DFT results

Calculations on B1 N2 Na3 (P21/c, no. 14) (+1.6% isotropic strain within the (100) plane) with revTPSS yield a conduction-band effective mass of 0.44 m0.
With GLLB-SC, we obtain for O2 Sn1 (P3221, no. 154) (remark: doubtful) a direction-averaged hole mass m_h (harmonic mean) of 3.278 m0.
Calculations on Na3LiS4 (P-3m1) with PBE yield a theoretical minimum direct band gap of 1.306 eV.
With PBE0@PBE, we obtain for Ge1 N4 Si2 (I-42d, no. 122) a theoretical band gap of 5.3 eV.
With PBEsol, we obtain for Co1 Fe1 Ni1 Pt1 (Pmmm, no. 47) (under biaxial strain of +2% in the (001) plane, other dimensions fixed) a near-Fermi-level density of states (DOS, window half-width ≈ 0.2 eV) of 0.762 states/eV per atom, a degree of spin polarisation around E_F of -51.37 %, a largest single-site spin moment (m_max) of 2.872 Bohr magnetons, a ΔE vs. the undeformed cell of 14.43 meV per atom and an average in-plane stress (tensile positive) of 9.581 GPa.
With PBE+D3(BJ), we obtain for Cu1 In1 O1 (Cmme, no. 67) (pressurized to 6 GPa) (remark: doubtful) a near-Fermi-level density of states (DOS, window half-width ≈ 0.2 eV) of 0.149 states/eV per atom.
With PBE, we obtain for O6 Re1 Se1 (P6/mmm, no. 191) (pressurized to 3 GPa) (remark: doubtful) a near-Fermi-level density of states (DOS, window half-width ≈ 0.4 eV) of 0.196 states/eV per atom.
With LAK, we obtain for RuIr2NbO8 (Cmm2) (remark: doubtful: it includes the strain energy of another functional's geometry) a formation energy of -1.6 eV/atom.
With HSE06@PBE, we obtain for a 2D form of Br1 Mo1 Te4 (in-plane uniaxial ε = +1%, ⊥ shortest lattice translation) a theoretical band gap of 1.5 eV.
With PET-OMAD-S (machine-learned potential), we obtain for As1 Ca1 Li1 (P-62m, no. 189) a Voigt–Reuss–Hill shear modulus of 36.94 GPa, a Hill-averaged Young's modulus of 87.25 GPa, an elastic constant C11 of 83.19 GPa, an elastic constant C12 of 19.14 GPa, an elastic constant C13 of 25.91 GPa and an elastic constant C33 of 105.9 GPa.
Calculations on Mg2Pb (Fm-3m) with PET-OMat-S (machine-learned potential) yield a lowest zone-center optical phonon frequency (negative if imaginary) of 160.3 1/cm.
Calculations on Rh1 Ru5 (C2/m, no. 12) (+2.4% isotropic strain within the (001) plane) with r²SCAN yield a d_max from Rh to its first coordination shell of 2.790 Å and a strain along the (001) plane normal of -1.087 %.
With PBE+D3(BJ), we obtain for Hf1 S2 Se2 Zr1 (Cm, no. 8) (+2.25% strain along [001], no Poisson relaxation) an average distance from each atom to its closest neighbor of 2.591 Å, a shortest Se–neighbor distance in the first coordination shell of 2.674 Å and a d_max from Se to its first coordination shell of 2.716 Å.
With PBE, we obtain for Cr1 Hf2 N4 Ti1 (P2/m, no. 10) (+1.5% isotropic strain within the (100) plane) a near-Fermi-level density of states (DOS, window half-width ≈ 0.2 eV) of 0.438 states/eV per atom, a degree of spin polarisation around E_F of -8.50 %, a largest single-site spin moment (m_max) of 1.636 Bohr magnetons, a ΔE vs. the undeformed cell of 7.102 meV per atom and an average in-plane stress (tensile positive) of 7.178 GPa.
Calculations on Al1 Ga3 In1 N5 (R3m, no. 160) with PET-OMat-S (machine-learned potential) yield a formation energy of -0.5 eV/atom.
Calculations on Al4 N1 P2 Sb1 (Pmm2, no. 25) with PET-OMAD-S (machine-learned potential) yield a Voigt–Reuss–Hill shear modulus of 44.50 GPa and a Hill-averaged Young's modulus of 113.6 GPa.
With PBEsol, we obtain for Hf4S5Se3 (Cm) a formation energy of -1.5 eV/atom.
Calculations on a sheet of Cr4S3OBr4 with PBEsol (remark: doubtful) yield an ionisation energy of 5.6 eV.
When PtSi (Pnma) at ambient pressure is measured, the volume is 14.79 Å³/atom (diffraction). With LDA, we obtain for orthorhombic PtSi (Pnma, no. 62) (pressurized to 6 GPa) an average volume per atom of 14 A^3/atom.
Calculations on N2 Si1 Zn1 (R3m, no. 160) with LDA (remark: doubtful: it includes the strain energy of another functional's geometry) yield a formation energy of -0.8 eV/atom.
When Ni1 Sb1 (P63/mmc) is measured, the volume is 17.28 Å³/atom (diffraction). With PBEsol, we obtain for Ni1 Sb1 (Fm-3m, no. 225) an average volume per atom of 17 A^3/atom.
With PBEsol, we obtain for Hf1 Se4 Sn1 (Cmmm, no. 65) a near-Fermi-level density of states (DOS, window half-width ≈ 0.2 eV) of 0.185 states/eV per atom.
With r²SCAN, we obtain for Ag2 In2 S3 Se1 (C2, no. 5) a theoretical minimum direct band gap of 0.723 eV.
Calculations on HfZrO4 (Cmmm) (-1.5% biaxial strain in the (001) plane) with PBEsol yield an average volume per atom of 12 A^3/atom.
Calculations on Sr2HfNbO6 (P4/mmm) (at 3 GPa) with r2SCAN+D3(BJ)-ATM yield a near-Fermi-level density of states (DOS, window half-width ≈ 0.2 eV) of 0.223 states/eV per atom.
Calculations on CaMnN2 (P63/mmc) (+0.5% biaxial strain in the (11-20) plane) with PBE (remark: doubtful) yield a near-Fermi-level density of states (DOS, window half-width ≈ 0.2 eV) of 0.115 states/eV per atom and a degree of spin polarisation around E_F of 29.56 %.
Calculations on L10 VIr (P4/mmm, no. 123) (+1.5% isotropic strain within the (001) plane) with PBEsol (remark: doubtful) yield a ΔE vs. the undeformed cell of 7.701 meV per atom.
Calculations on CuAu-ordered InGaP2 (P-4m2) with PET-OMAD-S+D3(BJ) (machine-learned potential) yield an elastic constant C44 of 45.52 GPa, a Poisson's ratio ν_H in the Hill approximation of 0.305, an estimated Vickers hardness (empirical correlation) of 5.190 GPa, a longitudinal sound speed in the polycrystalline material of 5.137 km/s, a S-wave velocity of the polycrystalline material of 2.720 km/s and a Debye temperature from elastic constants of 322.9 K.
With r²SCAN, we obtain for O4 Si1 Zn2 (I-42d, no. 122) (+0.75% isotropic strain within the (001) plane) a strain along the (001) plane normal of -0.976 %.
With revTPSS, we obtain for Si3 Ti2 Zr3 (P63/mcm, no. 193) a near-Fermi-level density of states (DOS, window half-width ≈ 0.4 eV) of 0.577 states/eV per atom.
Calculations on Li1 Pt1 (P213, no. 198) with PBE yield a near-Fermi-level density of states (DOS, window half-width ≈ 0.2 eV) of 0.611 states/eV per atom.
With PET-OMat-S (machine-learned potential), we obtain for B1 In3 N4 (P3m1, no. 156) a lowest zone-center optical phonon frequency (negative if imaginary) of -286.6 1/cm.